Sn3Co8Cu4Si (R-3m, No. 166); vdW-DF2; spin polarisation near the Fermi level -2.55 %; largest spin moment on one atom 0.164 μB
C15 Fe2Zr; DFT (PBEsol); volume 13.8 Å³/atom [expt.: volume 14.83 Å³/atom (diffraction)]